formula & symmetry & measured & method & result \\
\hline
ZrOSe & P213 & - & r2SCANh & calculated smallest direct band-gap energy Eg,dir 3.62 eV; calculated Eg (with SOC) 2.84 eV; mass density 6.23 g/cm^3; E_hull (compound itself excluded from the hull) 37 meV per atom \\
Cu2ZnSnTe3Se & P1 & - & HSE06 & calculated smallest direct band-gap energy Eg,dir 0.68 eV; calculated Eg (with SOC) 0.43 eV \\
AgB3O5 & Pna21 & - & r2SCANh & calculated smallest direct band-gap energy Eg,dir 3.77 eV; calculated Eg (with SOC) 3.63 eV; mass density 4.41 g/cm^3; E_hull (compound itself excluded from the hull) 6 meV per atom \\
Mg2Cd2TeSe3 & C2 & - & HSE06 & calculated smallest direct band-gap energy Eg,dir 2.38 eV; calculated Eg (with SOC) 2.21 eV \\
Na2Sn3O7 & Pnma & - & HSE06 & calculated smallest direct band-gap energy Eg,dir 3.67 eV; calculated Eg (with SOC) 3.67 eV \\
Sc2MoO6 & P42/mnm & - & r2SCAN+U & calculated smallest direct band-gap energy Eg,dir 2.16 eV \\
PbY2Te4 & P2/m & - & r2SCANh & calculated smallest direct band-gap energy Eg,dir 1.96 eV; calculated Eg (with SOC) 1.45 eV; mass density 5.90 g/cm^3; E_hull (compound itself excluded from the hull) 29 meV per atom \\
hexagonal barium metatitanate & - & BaTiO3 (tetragonal, P4mm): smallest direct gap = 3.13 eV (single crystal, 298 K, from k^2 extrapolation, optical absorption edge) & HSE06 & calculated smallest direct band-gap energy Eg,dir 3.32 eV \\
Na2Te2O5 (sodium ditellurite) & C2/c & - & HSE06 & calculated smallest direct band-gap energy Eg,dir 4.11 eV; calculated Eg (with SOC) 4.05 eV \\
CaPdTeO6 & P-31c & - & r2SCANh & calculated smallest direct band-gap energy Eg,dir 3.25 eV; mass density 5.33 g/cm^3; E_hull (compound itself excluded from the hull) -56 meV per atom \\
CaZrV2O8 & I-4m2 & - & PBE0 & calculated smallest direct band-gap energy Eg,dir 4.83 eV; mass density 4.00 g/cm^3; E_hull (compound itself excluded from the hull) 13 meV per atom \\
BiInSeS2 & P21/m & - & HSE06 & calculated smallest direct band-gap energy Eg,dir 2.05 eV; calculated Eg (with SOC) 1.26 eV; mass density 5.73 g/cm^3; E_hull (compound itself excluded from the hull) 39 meV per atom \\
rock-salt barium monotelluride & - & - & r2SCAN+rVV10 & calculated smallest direct band-gap energy Eg,dir 2.27 eV \\
K2B2S7 & C2/c & - & HSE06 & calculated smallest direct band-gap energy Eg,dir 3.85 eV \\
MgAl2Te4 & I-4 & - & HSE06 & calculated smallest direct band-gap energy Eg,dir 3.04 eV; calculated Eg (with SOC) 2.72 eV \\
Ag2CdGeS4 & Pna21 & optical gap = 2.32 eV (at an unstated temperature, by diffuse reflectance spectroscopy), band gap = 2.32 eV (orthorhombic, Pna2_1) & HSE06 & calculated smallest direct band-gap energy Eg,dir 2.01 eV; calculated Eg (with SOC) 1.99 eV \\
InGa2AlO6 & P-1 & - & r2SCAN+rVV10 & calculated smallest direct band-gap energy Eg,dir 3.08 eV \\
Mg2SnSiAs4 & I-4 & - & r2SCAN+rVV10 & calculated smallest direct band-gap energy Eg,dir 1.59 eV \\
Ga2Ge2O7 & P21/c & - & HSE06 & calculated smallest direct band-gap energy Eg,dir 4.56 eV; calculated Eg (with SOC) 4.56 eV; mass density 4.97 g/cm^3; E_hull (compound itself excluded from the hull) 38 meV per atom \\
TeSeO4 & Ima2 & TeSeO4 (Cc): density = 4.927 g/cm³ (X-ray diffraction) & r2SCANh & calculated smallest direct band-gap energy Eg,dir 4.31 eV; calculated Eg (with SOC) 4.03 eV; mass density 4.78 g/cm^3; E_hull (compound itself excluded from the hull) -12 meV per atom \\
GdV3O9 & P21/m & - & HSE06 & calculated smallest direct band-gap energy Eg,dir 2.00 eV; calculated Eg (with SOC) 2.00 eV \\
AgMg2AlTe4 & I-42m & - & HSE06+D3 & calculated smallest direct band-gap energy Eg,dir 2.86 eV; calculated Eg (with SOC) 2.63 eV; mass density 4.71 g/cm^3; E_hull (compound itself excluded from the hull) 39 meV per atom \\
Ge5Te4Se & I4/mmm & - & HSE06 & calculated smallest direct band-gap energy Eg,dir 0.36 eV \\
La3FeO6 & Cmc21 & - & HSE06 & calculated smallest direct band-gap energy Eg,dir 4.73 eV \\